DFT results

formula, space group, system, theory, remark, formation energy from the elements [eV per atom], experiment
MgCo4Ga3, R-3m, -, OFR2, doubtful: it includes the strain energy of another functional's geometry, -0.2, -
intermetallic Hf5Ga6, #65, -, r2SCAN, -, -0.5, -
Hg4ZnSeTe4, R3m, -, GAM, -, -0.1, -
zinc magnesium sulfide ZnMg2S3, #156, -, RPA@r²SCAN, -, -1.5, -
intermetallic AuCuPdSn, #40, -, PBEsol, -, -0.2, -
intermetallic SrHg2Sn2, #11, -, PET-OMat-S (machine-learned potential), -, -0.3, -
silver germanide Ag5Ge, #12, -, RPA@r²SCAN, doubtful: it includes the strain energy of another functional's geometry, 0.1, -
intermetallic V2PdCu, #123, -, SCAN, -, -0.1, -
GdRhGa, C2/m, -, PET-OMat-S (machine-learned potential), -, -0.8, -
GeSn4S2Te3, #139, -, PET-MAD-S 1.6 (machine-learned potential), -, -0.2, -
C4H6N2S2Sn, #59, -, rVV10, -, -0.1, -
WHfS2Se2, P3m1, -, rev-vdW-DF2, -, -1.0, -
barium thallium oxide Ba2Tl2O5, #46, -, MACE-MPA-0 (machine-learned potential), -, -1.7, -
intermetallic Nb5Mn3, #123, -, LDA, -, -0.1, -
Cs2PbF2I4, #139, -, HSE06, -, -1.4, -
CsCl-type BaO, Pm-3m, -, revTPSS, -, -2.3, BaO (Fm-3m): formation enthalpy = -548 kJ/mol (quoted experimental value)
cobalt tungsten germanide Co2WGe3, #115, -, SCAN, doubtful: it includes the strain energy of another functional's geometry, -0.1, -
ordered PbS0.75Se0.25, #25, -, revTPSS, doubtful: it includes the strain energy of another functional's geometry, -0.5, -
intermetallic TiBi, #194, initially P63/mmc, OFR2, -, -0.1, -
MnNiSi, Cm, -, PBEsol, -, -0.4, -
intermetallic Nb3Mo2Co, #65, -, MACE-MPA-0 (machine-learned potential), -, -0.1, -
CaSnZn2O4, P2/m, -, MS-B86bl, doubtful: it includes the strain energy of another functional's geometry, -1.4, -
Al5P2As2Sb, #5, -, r²SCAN+D3(BJ), doubtful: it includes the strain energy of another functional's geometry, -0.6, -
hafnium niobium chromium nitride HfNbCrN3, #15, -, r2SCAN, -, -1.3, -
magnesium aluminum phosphide Mg3Al2P4, #15, -, rMS-RPBEl, -, -0.6, -
zirconium niobium aluminum nitride ZrNb3AlN5, #44, -, PBEsol, -, -1.3, -
Tl2FeF5, P4/mmm, -, mBEEF, doubtful: it includes the strain energy of another functional's geometry, -2.3, -
Ta3Ru3GeSi2, P-62m, -, optB88-vdW, doubtful: it includes the strain energy of another functional's geometry, -0.4, -
strontium lanthanum oxide SrLaO4, #12, "C2/m chemical order, 64% hetero-pairs", HSE06, doubtful: it includes the strain energy of another functional's geometry, -2.2, -
C3H5NO2, #2, -, LDA, doubtful: it includes the strain energy of another functional's geometry, -0.6, -
BeZn3Se2Te2, #25, -, PET-MAD-S 1.6 (machine-learned potential), -, -0.7, -
Zr4Cd, C2/m, -, r2SCAN, -, 0.0, -